DFT results

barium fluoroiodide (BaIF) [No. 62] was studied in r2SCAN, where its static ε_r equals 8. When BaIF (P4/nmm) is measured, the static permittivity is 8.8. Within r2SCAN, TiSnO₄ [No. 7] is found to have a mean atomic volume of 11 Å^3/atom. Sn₂TeBr₂ [No. 166] was studied in rev-vdW-DF2, where its ρ equals 5.20 g/cm3 and its ΔE vs. competing phases equals 37 meV per atom. Mn₂AuZn [No. 225] was studied in r2SCAN, from the Fermi surface, where its ⟨ω_p⟩ equals 5.67 eV. Ba₃BiBr₃ [No. 221] was studied in r2SCAN+rVV10, where its largest principal effective mass of holes equals 0.37 m0, its energy separation to the next band at the valence band maximum equals 0.00 eV, its minimum CB to CB+1 separation ΔE_min around the CBM equals 0.00 eV, its minimum VB1–VB2 splitting over states near the VBM equals 0.00 eV, its highest conduction- or valence-band effective mass m* in any direction equals 0.49 m0 and its larger of the electron and hole density-of-states effective masses equals 1.21 m0. Within r2SCAN, static, by perturbation theory, Rb₂MgTiO₄ [No. 9] is found to have a powder d_eff in the static limit of 2.73 pm/V and a maximum static SHG coefficient for parallel polarizations of 4.09 pm/V. Within r2SCAN+D3, (HF)3(NF3) [P21] is found to have a net magnetization of 0.0 μB/atom. Within r2SCAN+rVV10 with independent particles and HSE06's gap, CaTiN2 [Pmmn] is found to have a high-frequency dielectric constant ε_∞ in the independent-particle approximation of 6.98, a spread of the absorption onset energy E_onset between polarisations of 1.53 eV, a theoretical maximum solar cell efficiency for a film 500 nm thick of 25.4 % and an absorption coefficient at 589 nm of 8.42 per μm. Within HSE06, In₅Cr₃O₁₂ [No. 199] is found to have a theoretical band gap of 2.9 eV. Within r2SCAN, BiFeS [No. 14] is found to have a heat of formation of -0.1 eV/atom. La₂PdAs₂ [No. 194] was studied in r2SCAN+rVV10, where its mean atomic volume equals 25 Å^3/atom. Re₂Zn [No. 194] was studied in r2SCAN, where its mean atomic volume equals 15 Å^3/atom. tin(II) iodide (SnI₂) [No. 51] was studied in optB86b-vdW, where its net magnetization equals 0.0 μB/atom. Within r2SCAN, LiMoB₄ [No. 191] is found to have a net magnetization of 0.0 μB/atom. Within a sum over the Fermi surface (r2SCAN on LDA's structure, without spin-orbit coupling), Y₈C₃I₉ [No. 12] is found to have a ⟨ω_p⟩ of 1.75 eV, a minimum plasma frequency over all directions of 0.46 eV, a maximum plasma frequency over all directions of 2.95 eV, a square root of the Fermi-surface average of v_F² of 3.70 10⁵ m/s, a resistivity–mean free path product of 62.3 10⁻¹⁶ Ω m² and a best-axis ρλ product of 22.5 10⁻¹⁶ Ω m². Rb₂SrBeI₆ [No. 62] was studied in HSE06, where its theoretical band gap equals 4.8 eV.